DFT results

As4Ga3In2Sb (Cm), (010) surface, d_slab = 4.2 Å / revTPSS / E_vac − E_CBM: 3.59 eV
Br12Cs4HfZr (R-3m) / DFT-PBEsol / mass density: 4.650 g/cm³ / mean NN distance: 2.878 angstrom / lattice parameter a: 7.633 angstrom / cell length c: 37.37 angstrom / mean nearest-neighbor distance dNN(Br): 2.611 angstrom
InGaP2 (P3m1), (11-20) surface, 6.1 Å film / HSE06@PBE / computed direct band gap: 2.104 eV; vs expt.: bulk Ga0.5In0.5P (alloy, F-43m): band gap = 1.9 eV (298 K, direct, random alloy (disordered Ga/In))
Ta2Pt2S6TeSe, sheet / revPBE (remark: doubtful: it includes the strain energy of another functional's geometry) / E_mix (reference: TaPtS3Se and TaPtS3Te sheets of the same type): -0.333 meV atom⁻¹
columbium carbide (F-43m), (110) surface, d_slab = 13.7 Å / revPBE / work function φ: 3.76 eV; vs expt.: NbC (Fm-3m): work function = 4.02 eV (298 K)
CaMo2O8Pb (I-4), chlorine on the oxygen site (Cl_{O}) (site 1 of 2), Cl doping level: 3.12% / DFT-r2SCAN / total magnetization of the cell: 1 Bohr magnetons / maximum site-projected spin moment: 0.400 Bohr magnetons
AsIn5PSb3 (R3m), (11-20) surface, d_slab = 4.5 Å / DFT-PBEsol / mean NN distance: 2.643 angstrom / geometric slab thickness excluding atomic radii: 3.142 angstrom / minimum distance between any two atoms: 2.493 angstrom
CdCl2 (R-3m), sheet, 2 layers / PBEsol+D3 / computed direct band gap: 3.737 eV; vs expt.: bulk CdCl2 (R-3m): band gap = 6.4 eV (single crystal, near-normal-incidence reflectance)
rutile TiO2 (P42/mnm), (100) surface, 6.9 Å film / DFT-PBE / computed direct band gap: 2.089 eV; vs expt.: bulk TiO2 (rutile, P42/mnm): smallest direct gap = 3.2 eV
Al2GaSiSr (P-3m1) / DFT-r2SCAN (remark: doubtful: it includes the strain energy of another functional's geometry) / ΔEf: -0.28 eV per atom
GeO4Si (Cmmm), tantalum on the germanium site (Ta_{Ge}), 1-in-4 replacement / DFT-r2SCAN / lattice parameter a: 6.074 angstrom / unit-cell edge length b: 6.205 angstrom / cell length c: 2.836 angstrom / mean dopant-site bond length (CN = 6): 1.994 angstrom / volume change per atom: 4.181 %
vanadium disilicide, (0001) thin film, with a thickness of about 11 Å / DFT-r2SCAN (remark: doubtful) / electronic DOS in a window of about ±0.2 eV centered on the Fermi energy: 0.854 states/eV per atom